r²SCAN+D3(BJ) gives C16H8F2N2S2 in P21/c a calculated band gap Eg of 0.6 eV. HSE06 gives Ge₃Sn₂S₃Te₂ in Cm a calculated band gap Eg of 0.4 eV. As measured, WO3 (P21/c) has a band gap of 2.7 eV (indirect). B3LYP gives tetragonal WO₃ in P4/ncc (remark: doubtful: the cell's symmetry or starting geometry may have kept it from a lower structure) a calculated band gap Eg of 2.1 eV. PBEsol predicts that Pb3SnMgTe5 in R3m (-2% uniaxial strain along [11-20]) has a calculated band gap Eg of 0.3 eV. As measured, SnO2 (P42/mnm) has a band gap of 3.3 eV (powder, diffuse-reflectance absorption edge). GW (G0W0 from r²SCAN) gives SnO₂ in I4/m a calculated band gap Eg of 3.9 eV. M06-SX gives Ca₅Cd₄Al in P4/mmm a calculated band gap Eg of 0.0 eV. r²SCAN+SOC gives CsHI₂ in I4/mcm a calculated band gap Eg of 3.9 eV. r²SCAN+D3(BJ) predicts that CO₂ in Pbcn has a calculated band gap Eg of 7.3 eV. r2SCAN gives HfZrIr₂Co₂In₂ in P4̄m2 (-1.6% biaxial strain in the (001) plane) a calculated band gap Eg of 0.0 eV. SCAN gives KLiAgAs in R3m a calculated band gap Eg of 0.0 eV. PBE0 gives LiAgIn₂Se₄ in I4̄ (+2% biaxial strain in the (100) plane, other dimensions held) a calculated band gap Eg of 2.3 eV. HSE03 predicts that Hf4GaO8 in F-43m (-1.5% biaxial strain in the (001) plane) has a calculated band gap Eg of 0.0 eV. LDA gives W₂MoSiC₄ in P3m1 (P3m1 order with 20% unlike pairs) a calculated band gap Eg of 0.0 eV. GLLB-SC predicts that MgHgS₂ in P2₁/m has a calculated band gap Eg of 2.5 eV. PBEsol+DMFT gives TiSnTaS₆ in R3 a calculated band gap Eg of 0.0 eV. DD-r²SCANH gives InAl₂As₂Sb in Cm a calculated band gap Eg of 1.7 eV. r2SCAN gives Sr₂Pt₄Ga₃Al in P4̄m2 (+2% uniaxial strain along [001], other dimensions held) a calculated band gap Eg of 0.0 eV. rMS-RPBEl gives cubic SrTaO₃ a calculated band gap Eg of 0.0 eV. HSE06 predicts that ScAgSe₂ in P3m1 has a calculated band gap Eg of 2.1 eV. Experimentally, unstrained Ga2S3 (Cc) has a band gap of 3.2 eV. r²SCANh gives Ga₂S₃ in Cm (+1.6% uniaxial strain along [001]) a calculated band gap Eg of 2.6 eV. HSE06 gives MgPbSnTe₃ in P3m1 a calculated band gap Eg of 0.4 eV. DD-r²SCANH gives MgSc2Se2S2 in C2 a calculated band gap Eg of 3.8 eV. r2SCAN predicts that RuIrNi₂Al₄ in Pmm2 has a calculated band gap Eg of 0.0 eV. HSE06 predicts that ScBiS₃ in P1̄ (P-1 order with 58% unlike pairs) has a calculated band gap Eg of 2.2 eV. DSH gives NOCl in Pnma a calculated band gap Eg of 3.2 eV. v2-sregTM predicts that Ir₂C in Pnnm (on the lattice of Co2C) has a calculated band gap Eg of 0.0 eV. r²SCAN+rVV10 predicts that Ta₄Te₇S in Pm has a calculated band gap Eg of 0.0 eV. PBEsol gives ScAuIn₅ in P4/mmm (-3% uniaxial strain along [001]) a calculated band gap Eg of 0.0 eV. r²SCAN+D3(BJ) predicts that C₁₂H₁₂N₂Te₂ in P1̄ (remark: doubtful: the cell isn't fully relaxed) has a calculated band gap Eg of 1.6 eV. LDA predicts that lapieite (CuNiSbS₃) has a calculated band gap Eg of 0.3 eV. LDA gives Na₃BrI₂ in Cm (Imm2 order) a calculated band gap Eg of 3.4 eV. r2SCAN gives K₂NiBr₄ in I4/mmm a calculated band gap Eg of 0.6 eV.